At the CHGNet 0.3.0+D3(BJ) (machine-learned potential) level, ordered Ge0.5Si0.5O2 (P63, No. 173) ((0001) biaxial strain, ε = -2%) shows a V/N of 15.9 Å^3/atom.

According to HSE06@PBE, SSb2Te2 (Cm, No. 8) has a theoretical smallest direct gap of 0.564 eV.

At the rev-vdW-DF2 level, SnGeTe2 (R3m) shows a lowest zone-centre optic mode frequency (negative when imaginary) of 59.60 cm-1.

At the DFT-PBE level, C2FeMn4 (P1, No. 1) shows a heat of formation of -0.03 eV/atom.

At the DFT-PBE level, Fe4HfLaSi4 (C2/m, No. 12) shows an average DOS within approximately ±0.2 eV of the Fermi level of 0.763 states/eV per atom.

At the HSE06@PBE level, GeSn5N8 (Pm) (+4.5% shear strain between [001] and [010]) shows a theoretical smallest direct gap of 1.161 eV.

At the DFT-PBE level, GeBiSbSe4 (I-4m2) (remark: doubtful: it includes the strain energy of another functional's geometry) shows a heat of formation of -0.15 eV/atom.

According to r2SCAN+rVV10, AuIn4Ni7 (P2/m, No. 10) (remark: doubtful: it includes the strain energy of another functional's geometry) has a heat of formation of -0.08 eV/atom.

According to MACE-MPA-0 (machine-learned potential), BiCu2InO4 (P2/m, No. 10) has a heat of formation of -1.12 eV/atom.

According to DFT-HSE06, ordered Ga0.125Al0.875P (Pm, No. 6) (+2% uniaxial deformation along [010], cell otherwise fixed) has a theoretical smallest direct gap of 2.385 eV.

At the DFT (LDA) level, CrMoC2 (R-3m) (-1% biaxial strain in the (0001) plane) shows a net magnetization of 0.43 μ_B/atom.

At the WC level, AuIn3P4 (Pmmm, No. 47) shows an average DOS within approximately ±0.2 eV of the Fermi level of 0.365 states/eV per atom.

At the r2SCAN+rVV10 level, WMo3Te8 (Pmm2) (+1.6% biaxial strain in the (010) plane) shows a hole effective mass (harmonic mean over directions) of 1.194 mₑ.

At the DFT-PBEsol level, ZnSiN2 (P3m1) (+0.75% biaxial strain in the (0001) plane) shows a strain energy of 1.389 meV per atom and a mean in-plane normal stress in the tension-positive convention of 2.949 GPa.

According to PET-OMAD-S (machine-learned potential), tetragonal perovskite BaO3Ti ((001) biaxial strain, ε_∥ = +1.5%, ε_⊥ = 0) has a strain energy of 6.667 meV per atom and a mean in-plane normal stress in the tension-positive convention of 5.375 GPa.

At the SevenNet-l3i5 (machine-learned potential) level, tetragonal ZrOS (P4/nmm) (+2% biaxial strain in the (001) plane) shows a strain energy of 9.268 meV per atom and a mean in-plane normal stress in the tension-positive convention of 5.269 GPa.

At the DFT-PBEsol level, CrRe2 (P-3m1, No. 164) ((10-10) biaxial strain, ε = +2.4%) shows an average DOS within approximately ±0.2 eV of the Fermi level of 1.109 states/eV per atom, a strain energy of 25.78 meV per atom and a mean in-plane normal stress in the tension-positive convention of 11.45 GPa.

According to DFT-PBE, BiSbN2Cl2 (Cmmm) (at 4.5 GPa) has a length of lattice vector a of 7.153 Å, a length of lattice vector b of 9.981 Å, a unit-cell parameter c of 3.213 Å, a crystal density of 6.220 g cm⁻³, a mean nearest-neighbour distance of 2.296 Å and a min. N–1NN distance of 2.077 Å.

According to GFN1-xTB (tight binding), GeC (P3m1) (-4.5% biaxial strain in the (0001) plane) has a V/N of 11.6 Å^3/atom.

According to DFT-PBE, InNaO8W2 (I-4, No. 82) (remark: doubtful) has a hole effective mass (harmonic mean over directions) of 2.265 mₑ.

According to DFT-PBEsol, Bi2O6Sr (P-31m, No. 162) (-1.5% axial strain in the [0001] direction) has a length of lattice vector a of 5.596 Å, a unit-cell parameter c of 5.265 Å, a crystal density of 6.995 g cm⁻³, a mean nearest-neighbour distance of 2.169 Å, a min. O–1NN distance of 2.123 Å and a longest center-to-vertex distance in the O coordination polyhedron of 2.123 Å. Measurements on unstrained Bi2O6Sr (P-31m) find a = 5.541, c = 5.34 Å (diffraction).

According to DFT-HSE06, CSi (P-6m2, No. 187) has a theoretical smallest direct gap of 2.733 eV. Measurements on CSi (cubic, F-43m) find a smallest direct gap of 6.0 eV (300 K).

According to DFT-r2SCAN, β-CoGa has an average DOS within approximately ±0.2 eV of the Fermi level of 0.526 states/eV per atom, an average v_F of 2.636 10⁵ m/s, a free-carrier plasma energy averaged over all directions of 4.100 eV and a directionally averaged resistivity–mean free path product of 15.49 10⁻¹⁶ Ω m².

According to DFT (LDA), Co3FeMnPd3 (Pmmm, No. 47) ([100], [001] shear strain component = +1.5%) has a theoretical band gap E_g of 0.00 eV.